1. LuTe (Fm-3m), on the lattice of LuSe: GGA-PBE (remark: without LO-TO splitting) top zone-centre optical mode 208 cm⁻¹
2. dibarium silicide (Fm-3m), biaxially strained by +1.5% in the (001) plane: CHGNet 0.3.0+D3(BJ) (machine-learned potential) cell volume per atom 40.7 Å3/atom
3. Y2TaNbO8 (P2), at 4 gigapascals: HSE06@PBE theoretical lowest direct band-gap energy E_dir 5.829 eV
4. NbVO4 (Pmn21), +1.5% uniaxial strain along [010]: GGA-PBE D(E) averaged from about 0.4 eV below to about 0.4 eV above EF 0.433 states/eV per atom, degree of spin polarisation around EF 68.88 %, maximum local spin moment 1.663 Bohr magnetons
5. TaW2Mo2C5 (P3m1), at 1.5 gigapascals: GGA-PBE (V − V0)/V0 -0.427 %
6. BiInSe2Te (R3m): DFT-LDA (remark: doubtful: the gap is so narrow that the bands may be inverted) electron effective mass 0.18 m_0
7. Tl2Zn3N2Te (P6/mmm): MACE-MPA-0 (machine-learned potential) (remark: without LO-TO splitting) top zone-centre optical mode 789 cm⁻¹
8. TiVGe4 (F222), uniaxially strained by +3% along [010]: SCAN D(E) averaged from about 0.2 eV below to about 0.2 eV above EF 0.459 states/eV per atom
9. RbNaO (P4/nmm): DFT-LDA theoretical lowest direct band-gap energy E_dir 1.152 eV
10. SrZrPd4Ga4 (P4mm), -4.5% biaxial strain in the (001) plane: GGA-PBE cell parameter a 3.995 Å, lattice constant c 11.52 Å, mass density 7.980 g/cc, mean nearest-neighbour distance 2.624 Å, shortest Sr–neighbor distance in the first coordination shell 3.111 Å, longest center-to-vertex distance in the Sr coordination polyhedron 3.622 Å
11. Cd6S4SeTe (P3m1): GGA-PBEsol heat of formation -0.56 eV atom⁻¹
12. KAs4O6I (P6/mmm), biaxially strained by +0.5% in the (0001) plane: GGA-PBE cell volume per atom 20.1 Å3/atom [observed: unstrained KAs4O6I (P6/mmm): volume = 18.45 Å³/atom (diffraction)]
13. Cu5NiSn2 (Amm2): GGA-PBEsol D(EF) 0.384 states/eV per atom
14. B12PbSn (P4/mmm): HSE theoretical lowest direct band-gap energy E_dir 1.327 eV
15. Hf2GeSiO8 (I-4m2): SevenNet-l3i5+D3(BJ) (machine-learned potential) heat of formation -2.96 eV atom⁻¹
16. LaYAl2O6 (R32), +5.4% shear strain between [1-100] and [0001]: HSE06@PBE theoretical band gap Eg 5.76 eV
17. CdZn5S3Se3 (Cm): GGA-PBEsol electron effective mass 0.12 m_0
18. GeSc2Se2Te2 (Imm2), biaxially strained by -1% in the (001) plane: DFT-LDA lattice strain Δd/d0 of the (001) planes 0.223 %
19. diantimony triselenide, freestanding sheet: DFT-LDA IP 5.36 eV
20. CdZnGa4O8 (F-43m), uniaxially strained by +1% along [001]: GGA-PBEsol mass density 6.326 g/cc, mean nearest-neighbour distance 2.002 Å, shortest Ga–neighbor distance in the first coordination shell 1.982 Å, longest center-to-vertex distance in the Ga coordination polyhedron 2.042 Å, average transverse strain -0.406 %
21. TiMoCo4 (R-3m): WC theoretical band gap Eg 0.00 eV
22. D03 Fe3Ga, alternating spin-up and spin-down (110) planes: vdW-DF-cx magnetic moment per atom 0.00 μB per atom
23. Ga2AlAs3 (I-4m2): GFN1-xTB (tight binding) modulus of rigidity (Hill average) 28.19 GPa, E_VRH 72.96 GPa, elastic constant C11 100.9 GPa, elastic constant C12 29.85 GPa, elastic constant C13 46.53 GPa, elastic constant C33 84.01 GPa
24. Mg3Sn3S5Se (P3m1): PET-OMAD-S (machine-learned potential) modulus of rigidity (Hill average) 33.91 GPa, E_VRH 86.45 GPa, elastic constant C11 97.45 GPa, elastic constant C12 37.33 GPa, elastic constant C13 49.36 GPa, elastic constant C33 112.7 GPa